La2PdZnO6 in R-3 | DFT (PBEsol) | elastic constant C33: 236.5 GPa | elastic constant C44: 46.66 GPa | Poisson's ratio (Hill average): 0.360 | longitudinal speed of sound in a polycrystal: 5.640 km/s | transverse speed of sound in a polycrystal: 2.635 km/s | elastic Debye temperature: 384.1 K
Pt5Sn2 in P4/mmm | HSE06 hybrid DFT | elastic constant C33: 243.4 GPa | elastic constant C44: 89.23 GPa | Poisson's ratio (Hill average): 0.345 | longitudinal speed of sound in a polycrystal: 4.154 km/s | transverse speed of sound in a polycrystal: 2.022 km/s | elastic Debye temperature: 260.9 K
Tl3ClBr2 in P-3m1 | HSEsol+SOC | elastic constant C33: 25.34 GPa | elastic constant C44: 14.04 GPa | Poisson's ratio (Hill average): 0.349 | longitudinal speed of sound in a polycrystal: 2.184 km/s | transverse speed of sound in a polycrystal: 1.052 km/s | elastic Debye temperature: 108.4 K
W3GaC2 in P63/mmc | DFT (PBEsol) | elastic constant C33: 378.8 GPa | elastic constant C44: 128.4 GPa | Poisson's ratio (Hill average): 0.310 | longitudinal speed of sound in a polycrystal: 5.304 km/s | transverse speed of sound in a polycrystal: 2.781 km/s | elastic Debye temperature: 402.0 K
HgAl2Te4 in P-42m | DFT (PBEsol) | elastic constant C33: 44.23 GPa | elastic constant C44: 19.57 GPa | Poisson's ratio (Hill average): 0.290 | longitudinal speed of sound in a polycrystal: 3.112 km/s | transverse speed of sound in a polycrystal: 1.692 km/s | elastic Debye temperature: 177.5 K
TaCo3 in P63/mmc | r2SCAN meta-GGA | elastic constant C33: 523.1 GPa | elastic constant C44: 127.5 GPa | Poisson's ratio (Hill average): 0.281 | longitudinal speed of sound in a polycrystal: 6.016 km/s | transverse speed of sound in a polycrystal: 3.319 km/s | elastic Debye temperature: 485.8 K
SrIn2SnO6 in R-3 | r2SCAN meta-GGA | elastic constant C33: 119.7 GPa | elastic constant C44: 31.47 GPa | Poisson's ratio (Hill average): 0.277 | longitudinal speed of sound in a polycrystal: 5.397 km/s | transverse speed of sound in a polycrystal: 2.997 km/s | elastic Debye temperature: 397.3 K
Ti3AuIn2 in P4/mmm | SOGGA | elastic constant C33: 175.1 GPa | elastic constant C44: 98.28 GPa | Poisson's ratio (Hill average): 0.282 | longitudinal speed of sound in a polycrystal: 4.824 km/s | transverse speed of sound in a polycrystal: 2.657 km/s | elastic Debye temperature: 339.0 K
MoZn5 in P-62m | r2SCAN meta-GGA | elastic constant C33: 235.0 GPa | elastic constant C44: 70.13 GPa | Poisson's ratio (Hill average): 0.320 | longitudinal speed of sound in a polycrystal: 4.798 km/s | transverse speed of sound in a polycrystal: 2.470 km/s | elastic Debye temperature: 340.0 K
RbK2Cu3P2 in R-3m | HSE06 hybrid DFT | elastic constant C33: 51.22 GPa | elastic constant C44: 17.29 GPa | Poisson's ratio (Hill average): 0.288 | longitudinal speed of sound in a polycrystal: 3.545 km/s | transverse speed of sound in a polycrystal: 1.933 km/s | elastic Debye temperature: 221.1 K
Ti7Ru in I4/mmm | DFT (PBEsol) | elastic constant C33: 175.8 GPa | elastic constant C44: 20.83 GPa | Poisson's ratio (Hill average): 0.385 | longitudinal speed of sound in a polycrystal: 5.575 km/s | transverse speed of sound in a polycrystal: 2.410 km/s | elastic Debye temperature: 322.8 K
Ba2Pt2Pd2P3 in I-4m2 | DFT (PBEsol) | elastic constant C33: 190.9 GPa | elastic constant C44: 47.63 GPa | Poisson's ratio (Hill average): 0.327 | longitudinal speed of sound in a polycrystal: 4.390 km/s | transverse speed of sound in a polycrystal: 2.228 km/s | elastic Debye temperature: 275.4 K
ZrTiPd2Si2 in R3m | HSE06 hybrid DFT | elastic constant C33: 271.0 GPa | elastic constant C44: 55.14 GPa | Poisson's ratio (Hill average): 0.322 | longitudinal speed of sound in a polycrystal: 6.123 km/s | transverse speed of sound in a polycrystal: 3.141 km/s | elastic Debye temperature: 403.6 K
Cs2InI5 in P4/mmm | DFT-LDA | elastic constant C33: 38.83 GPa | elastic constant C44: 2.36 GPa | Poisson's ratio (Hill average): 0.364 | longitudinal speed of sound in a polycrystal: 2.042 km/s | transverse speed of sound in a polycrystal: 0.945 km/s | elastic Debye temperature: 88.19 K
CaH2S2 in P-3m1 | rVV10 | elastic constant C33: 26.50 GPa | elastic constant C44: 10.85 GPa | Poisson's ratio (Hill average): 0.291
Sr3Ir in P6322 | DFT (PBEsol) | elastic constant C33: 43.47 GPa | elastic constant C44: 14.62 GPa | Poisson's ratio (Hill average): 0.266 | longitudinal speed of sound in a polycrystal: 2.884 km/s | transverse speed of sound in a polycrystal: 1.627 km/s | elastic Debye temperature: 159.4 K
Mg2Zn2STe3 in R3m | r2SCAN meta-GGA | elastic constant C33: 89.56 GPa | elastic constant C44: 15.58 GPa | Poisson's ratio (Hill average): 0.330 | longitudinal speed of sound in a polycrystal: 3.986 km/s | transverse speed of sound in a polycrystal: 2.009 km/s | elastic Debye temperature: 219.4 K
CuCo2Al3 in I4/mmm | HSE06 hybrid DFT | elastic constant C33: 223.1 GPa | elastic constant C44: 135.8 GPa | Poisson's ratio (Hill average): 0.271 | longitudinal speed of sound in a polycrystal: 6.959 km/s | transverse speed of sound in a polycrystal: 3.900 km/s | elastic Debye temperature: 568.8 K
Cd3BeS3Se in P4/mmm | DFT (PBEsol) | elastic constant C33: 153.5 GPa | elastic constant C44: 39.09 GPa | Poisson's ratio (Hill average): 0.295 | longitudinal speed of sound in a polycrystal: 4.960 km/s | transverse speed of sound in a polycrystal: 2.673 km/s | elastic Debye temperature: 333.0 K
YSc2GaC in P4/mmm, on the lattice of YSc2AlC | HSE06 hybrid DFT | elastic constant C33: 217.4 GPa | elastic constant C44: 72.97 GPa | Poisson's ratio (Hill average): 0.154 | longitudinal speed of sound in a polycrystal: 6.830 km/s | transverse speed of sound in a polycrystal: 4.368 km/s | elastic Debye temperature: 527.5 K
Ir2Te in P63/mmc | HSE06 hybrid DFT | elastic constant C33: 302.1 GPa | elastic constant C44: 87.00 GPa | Poisson's ratio (Hill average): 0.355 | longitudinal speed of sound in a polycrystal: 4.383 km/s | transverse speed of sound in a polycrystal: 2.075 km/s | elastic Debye temperature: 263.8 K
Ta6Sn2As in P-62m | DFT (PBEsol) | elastic constant C33: 269.8 GPa | elastic constant C44: 71.70 GPa | Poisson's ratio (Hill average): 0.338 | longitudinal speed of sound in a polycrystal: 4.377 km/s | transverse speed of sound in a polycrystal: 2.167 km/s | elastic Debye temperature: 276.3 K
KHF2 (potassium hydrogen fluoride) in P63/mmc, lattice parameters set to TlHF2 values | r2SCAN meta-GGA | elastic constant C33: 32.43 GPa | elastic constant C44: 4.70 GPa | Poisson's ratio (Hill average): 0.254 | longitudinal speed of sound in a polycrystal: 3.445 km/s | transverse speed of sound in a polycrystal: 1.979 km/s | elastic Debye temperature: 243.5 K
Zr6RuSi2 in P-62m | HSE06 hybrid DFT | elastic constant C33: 162.4 GPa | elastic constant C44: 70.21 GPa | Poisson's ratio (Hill average): 0.307 | longitudinal speed of sound in a polycrystal: 5.589 km/s | transverse speed of sound in a polycrystal: 2.947 km/s | elastic Debye temperature: 364.3 K
CO2 (carbon dioxide) in P42/mnm | HSE06+D3 | elastic constant C33: 11.13 GPa | elastic constant C44: 6.40 GPa | Poisson's ratio (Hill average): 0.310; vs measured: CO2 (Pa-3): Poisson's ratio = 0.26 (80 K)
CaAgGa3 in I-4m2 | DFT (PBEsol) | elastic constant C33: 116.6 GPa | elastic constant C44: 29.32 GPa | Poisson's ratio (Hill average): 0.318 | longitudinal speed of sound in a polycrystal: 4.114 km/s | transverse speed of sound in a polycrystal: 2.124 km/s | elastic Debye temperature: 263.3 K
Pd4CuNiIn6 in I4/mmm | DFT (PBEsol) | elastic constant C33: 154.6 GPa | elastic constant C44: 56.57 GPa | Poisson's ratio (Hill average): 0.382 | longitudinal speed of sound in a polycrystal: 4.137 km/s | transverse speed of sound in a polycrystal: 1.811 km/s | elastic Debye temperature: 238.6 K
Tl2MnF6 in P-3m1 | DFT (PBEsol) | elastic constant C33: 32.23 GPa | elastic constant C44: 6.17 GPa | largest spin moment on one atom: 2.482 μB | Poisson's ratio (Hill average): 0.367 | longitudinal speed of sound in a polycrystal: 2.373 km/s | transverse speed of sound in a polycrystal: 1.088 km/s
Sr2YO3 in P-3m1, P-3m1 ordered phase, 17% dissimilar pairs | DFT (PBEsol) | elastic constant C33: 204.6 GPa | elastic constant C44: 77.44 GPa | highest zone-centre vibration of the computed cell: 432.0 cm⁻¹ | energy relative to the P-3m1 order with 33% unlike pairs: 13.01 meV/atom | Poisson's ratio (Hill average): 0.243 | longitudinal speed of sound in a polycrystal: 6.025 km/s
MgPt5Sn in P4/mmm | rVV10 | elastic constant C33: 212.3 GPa | elastic constant C44: 65.62 GPa | Poisson's ratio (Hill average): 0.328 | longitudinal speed of sound in a polycrystal: 3.990 km/s | transverse speed of sound in a polycrystal: 2.018 km/s | elastic Debye temperature: 257.4 K
Ca2PtNi3 in R-3m | HISS | elastic constant C33: 187.4 GPa | elastic constant C44: 47.46 GPa | Poisson's ratio (Hill average): 0.305 | longitudinal speed of sound in a polycrystal: 4.691 km/s | transverse speed of sound in a polycrystal: 2.486 km/s | elastic Debye temperature: 328.2 K
Au6NiBi in P4/mmm | DFT (PBEsol) | elastic constant C33: 149.8 GPa | elastic constant C44: 14.62 GPa | Poisson's ratio (Hill average): 0.460 | longitudinal speed of sound in a polycrystal: 3.047 km/s | transverse speed of sound in a polycrystal: 0.828 km/s | elastic Debye temperature: 108.0 K